Relaxed structures from a DFT study of Fe on Dy's site in Dy2O3 (Ia-3)

They can include metastable forms and reference structures, such as a clean host or a free molecule. Learned potentials proposed many of the starting structures, and made any amorphous part.

A periodic cell (Dy31FeO48, charge +1, net moment 6 μB), relaxed in DD-RSH-CAM with forces of up to 0.10 eV/Å left:
80
Lattice="0 0 -10.5989 0 10.5989 0 10.5989 0 0" pbc="T T T"
Dy 8.017 2.26 -10.569
Dy 2.689 3.075 -10.533
Fe 10.51 10.497 -10.524
O 9.191 9.287 -9.696
O 3.781 1.386 -9.614
O 6.829 3.92 -9.561
O 1.49 6.702 -9.566
O 9.677 1.357 -9.278
O 1.042 3.844 -9.218
O 6.358 6.82 -9.245
O 4.203 9.123 -9.242
O 1.272 9.693 -9.218
O 6.69 1.04 -9.103
O 3.934 4.273 -9.099
O 9.234 6.382 -9.119
Dy 5.322 2.656 -8.298
Dy 0.013 7.984 -8.337
Dy 2.957 0.029 -7.978
Dy 7.617 5.317 -7.958
Dy 8.326 10.577 -7.982
Dy 2.298 5.326 -7.934
Dy 0.024 2.623 -7.633
Dy 5.284 7.963 -7.627
O 1.375 1.047 -6.757
O 9.233 4.236 -6.821
O 3.919 6.359 -6.795
O 6.672 9.555 -6.814
O 4.245 1.501 -6.695
O 6.346 3.804 -6.691
O 1.036 6.82 -6.685
O 9.559 9.105 -6.703
O 9.103 1.363 -6.381
O 6.782 6.675 -6.358
O 3.775 9.242 -6.363
O 1.497 3.928 -6.342
Dy 5.3 -0.001 -5.306
Dy 2.66 2.308 -5.287
Dy 7.937 2.98 -5.33
Dy 5.296 5.297 -5.31
Dy 10.59 5.313 -5.322
Dy 2.65 7.611 -5.298
Dy 7.939 8.288 -5.319
Dy 10.587 10.595 -5.31
O 9.09 6.668 -4.254
O 6.821 1.358 -4.243
O 3.815 3.918 -4.243
O 1.496 9.223 -4.226
O 1.055 1.485 -3.851
O 9.545 3.781 -3.929
O 4.245 6.788 -3.929
O 6.358 9.113 -3.921
O 3.919 1.033 -3.785
O 6.671 4.242 -3.823
O 1.356 6.342 -3.791
O 9.23 9.546 -3.83
Dy 5.323 2.639 -2.982
Dy 10.574 7.955 -2.967
Dy 2.988 5.293 -2.656
Dy 8.264 5.302 -2.663
Dy 2.265 10.553 -2.672
Dy 7.655 10.576 -2.634
Dy 10.523 2.68 -2.346
Dy 5.277 7.959 -2.318
O 1.37 4.142 -1.503
O 6.667 6.366 -1.512
O 3.889 9.574 -1.504
O 9.423 0.923 -1.373
O 6.434 1.494 -1.37
O 4.265 3.806 -1.363
O 9.545 6.768 -1.383
O 0.902 9.21 -1.308
O 9.091 3.907 -1.057
O 6.776 9.232 -1.054
O 3.776 6.683 -1.047
O 1.414 1.207 -0.716
Dy 5.305 0.006 -0.011
Dy 5.32 5.321 -0.009
Dy 10.59 5.306 -0.003
Dy 7.959 7.628 -0.029
Dy 2.593 8.341 -0.03
